NiS₂C₂N₂ (C2/m) by HSE06 → ε_inf 4.15, refr. index 2.04, birefringence 0.576, below-bandgap Fresnel reflectance 0.117, electronic dipole polarizability 13.4 Å³ per formula unit
CdZnTeSe (R3m) by HSE06 → ε_inf 6.66, refr. index 2.58, birefringence 0.005, below-bandgap Fresnel reflectance 0.195, electronic dipole polarizability 17.6 Å³ per formula unit
Ag₂Ba₂TeSeF₂ (P4mm) by HSE06 → ε_inf 5.18, refr. index 2.27, birefringence 0.280, below-bandgap Fresnel reflectance 0.152, electronic dipole polarizability 26.4 Å³ per formula unit
CuCa₂NSe (P4/mmm) by r²SCAN → ε_inf 7.37, ε_ionic 10.9, refr. index 2.72, birefringence 0.181, below-bandgap Fresnel reflectance 0.213, electronic dipole polarizability 14.8 Å³ per formula unit
C₆H₅O₃PSn (Cc) by HSE06 → ε_inf 3.06, refr. index 1.75, birefringence 0.124, below-bandgap Fresnel reflectance 0.074, electronic dipole polarizability 17.8 Å³ per formula unit
BiCO3 (R-3m) by r2SCAN and r2SCAN+rVV10 → ε_inf 5.24, ε_ionic 47.7, refr. index 2.29, birefringence 0.074, below-bandgap Fresnel reflectance 0.154, electronic dipole polarizability 9.29 Å³ per formula unit
Ni₂BiYO₆ (R3) by r2SCAN+U and HSE06 → ε_inf 4.85, ε_ionic 7.60, refr. index 2.20, birefringence 0.081, below-bandgap Fresnel reflectance 0.141, electronic dipole polarizability 16.1 Å³ per formula unit
V3O6(AsO4) (P-4m2) by r2SCAN and r2SCAN+rVV10 (remark: has imaginary modes) → ε_inf 4.92, refr. index 2.22, birefringence 0.572, below-bandgap Fresnel reflectance 0.143, electronic dipole polarizability 23.3 Å³ per formula unit, highest polar longitudinal optical phonon frequency 1062 cm-1
Ca₂SrAsN (P4/mmm) by r²SCAN → ε_inf 8.01, refr. index 2.83, birefringence 0.180, below-bandgap Fresnel reflectance 0.228, electronic dipole polarizability 19.2 Å³ per formula unit, highest polar longitudinal optical phonon frequency 443 cm-1
AuCdRbS₂ (Pcca) by HSE06 → ε_inf 4.50, refr. index 2.12, birefringence 0.235, below-bandgap Fresnel reflectance 0.129, electronic dipole polarizability 17.1 Å³ per formula unit
BaSiTe₃ (P1̄) by HSE06 → ε_inf 7.28, refr. index 2.70, birefringence 0.312, below-bandgap Fresnel reflectance 0.211, electronic dipole polarizability 28.8 Å³ per formula unit
LiHoSe2 (R-3m) by HSE06 → ε_inf 5.95, refr. index 2.44, birefringence 0.202, below-bandgap Fresnel reflectance 0.175, electronic dipole polarizability 13.6 Å³ per formula unit
LaMnGaO5 (Pbam) by r2SCAN+U and HSE06 → ε_inf 4.79, ε_ionic 9.36, refr. index 2.19, birefringence 0.213, below-bandgap Fresnel reflectance 0.139, electronic dipole polarizability 12.7 Å³ per formula unit
FeH₁₀C₈O₁₂ (P1̄) by HSE06 → ε_inf 2.95, refr. index 1.72, birefringence 0.446, below-bandgap Fresnel reflectance 0.070, electronic dipole polarizability 26.3 Å³ per formula unit
SrBr₂·6H₂O (P321) by HSE06 → ε_inf 2.45, refr. index 1.57, birefringence 0.049, below-bandgap Fresnel reflectance 0.049, electronic dipole polarizability 18.2 Å³ per formula unit; vs expt.: refractive index = 1.576 (at 589 nm, in the basal plane, grain immersion in white light)
double perovskite NbLuBa₂O₆ by HSE06 → ε_inf 4.27, refr. index 2.07, birefringence 0.000, below-bandgap Fresnel reflectance 0.121, electronic dipole polarizability 18.3 Å³ per formula unit
ZnLa₂BaS₅ (I4/mcm) by HSE06 → ε_inf 5.95, refr. index 2.44, birefringence 0.037, below-bandgap Fresnel reflectance 0.175, electronic dipole polarizability 32.6 Å³ per formula unit
La2FeCrO6 (P21/c) by HSE06 → ε_inf 5.13, refr. index 2.26, birefringence 0.026, below-bandgap Fresnel reflectance 0.150, electronic dipole polarizability 16.6 Å³ per formula unit
NdKSiS₄ (P2₁) by HSE06 → ε_inf 4.27, refr. index 2.07, birefringence 0.241, below-bandgap Fresnel reflectance 0.121, electronic dipole polarizability 21.8 Å³ per formula unit
BiMg2AlO6 (R3) by r²SCAN → ε_inf 4.24, ε_ionic 7.71, refr. index 2.06, birefringence 0.022, below-bandgap Fresnel reflectance 0.120, electronic dipole polarizability 13.1 Å³ per formula unit
ScCuS₂ (P3m1) by r²SCAN → ε_inf 9.35, ε_ionic 8.72, refr. index 3.06, birefringence 0.001, below-bandgap Fresnel reflectance 0.257, electronic dipole polarizability 12.7 Å³ per formula unit
As₂TeSe₂ (R3̄m) by HSE06 → ε_inf 34.2, refr. index 5.85, birefringence 2.084, below-bandgap Fresnel reflectance 0.501, electronic dipole polarizability 27.0 Å³ per formula unit
AlNiZnO₄ (C2/c) by HSE06 → ε_inf 4.56, refr. index 2.14, birefringence 0.223, below-bandgap Fresnel reflectance 0.131, electronic dipole polarizability 8.72 Å³ per formula unit
V₂InYO₈ (I4̄m2) by HSE06 → ε_inf 4.03, refr. index 2.01, birefringence 0.152, below-bandgap Fresnel reflectance 0.112, electronic dipole polarizability 18.4 Å³ per formula unit
weberite-type GaMgAg₂F₇ by r²SCAN (remark: has imaginary modes) → ε_inf 2.47, refr. index 1.57, birefringence 0.013, below-bandgap Fresnel reflectance 0.050, electronic dipole polarizability 11.1 Å³ per formula unit, highest polar longitudinal optical phonon frequency 596 cm-1
Sn₂Co₂BaO₇ (C2/m) by r2SCAN+U and PBEsol+U → ε_inf 5.14, ε_ionic 12.1, refr. index 2.27, birefringence 0.051, below-bandgap Fresnel reflectance 0.151, electronic dipole polarizability 20.7 Å³ per formula unit
Sr2OSe (P4/nmm) by HSE06 → ε_inf 4.23, refr. index 2.06, birefringence 0.055, below-bandgap Fresnel reflectance 0.119, electronic dipole polarizability 12.1 Å³ per formula unit
NaLiSi2O5·2H2O (C2/c) by HSE06 → ε_inf 2.28, refr. index 1.51, birefringence 0.004, below-bandgap Fresnel reflectance 0.041, electronic dipole polarizability 10.6 Å³ per formula unit; vs expt.: refractive index = 1.516 (silinaite, at 589 nm, middle principal value)
Pb₂KBr₅ (I4/mcm) by r2SCAN and r2SCAN+rVV10 → ε_inf 4.62, ε_ionic 23.8, refr. index 2.15, birefringence 0.243, below-bandgap Fresnel reflectance 0.133, electronic dipole polarizability 32.2 Å³ per formula unit; vs expt.: Pb2KBr5 (monoclinic, P21/c): refractive index = 2.191 (at 630 nm, middle principal value)
AgLa₅Te₈ (I4̄) by r2SCAN and r2SCAN+rVV10 (remark: has imaginary modes) → ε_inf 11.0, refr. index 3.31, birefringence 0.060, below-bandgap Fresnel reflectance 0.287, electronic dipole polarizability 81.9 Å³ per formula unit, highest polar longitudinal optical phonon frequency 165 cm-1
BaYGe4N7 (P63mc) by r²SCAN → ε_inf 5.52, ε_ionic 9.87, refr. index 2.35, birefringence 0.009, below-bandgap Fresnel reflectance 0.162, electronic dipole polarizability 25.2 Å³ per formula unit
B2 CaO by r²SCAN → ε_inf 4.13, ε_ionic 47.6, refr. index 2.03, birefringence 0.000, below-bandgap Fresnel reflectance 0.116, electronic dipole polarizability 2.98 Å³ per formula unit; vs expt.: CaO (Fm-3m): electronic permittivity = 3.28 (square of refractive index), refractive index = 1.837 (single crystal, at 589 nm, 298 K)